First-principles data

Compound	Space group	System	Functional	Result	lab value
Ni₄FeS₄	I-42m, no. 121	(102) facet	r2SCAN	surface energy 0.6 J/m2	-
α-GeTe	R3m, no. 160	-	HSEsol	volume 27 Å³/atom	GeTe (Fm-3m): volume 27.16 Å³/atom (diffraction)
BaCaTi₂O₆	Amm2, no. 38	-	HSE06	calculated least direct gap 4.28 eV	-
Mn₂CoGe₃	Cmmm, no. 65	(001) facet, slab: large	learned potential, on a structure that it relaxed and DFT didn't	adsorption energy of O by a learned potential, on a structure that it relaxed and DFT didn't -0.13 eV	-
Sc₆Se₅	C2/m, no. 12	(10-1) facet	r2SCAN+rVV10	work function 3.2 eV	-
SrCdSiSe₄	Ama2, no. 40	-	HSE06	calculated band gap 3.0 eV	-
NiAs-type ScTe	P63/mmc	-	the RPA on the volume (on r2SCAN's orbitals)	volume by the RPA 25.36 Å³ per atom	-
langasite-type Ca₃Ga₃NbSi₂O₁₄	-	-	a hybrid's calculation of manganese's light (HSE06 ΔSCF on r2SCAN+U's structure, scaled to measurement)	energy of Mn²⁺'s emission 2.127 eV	-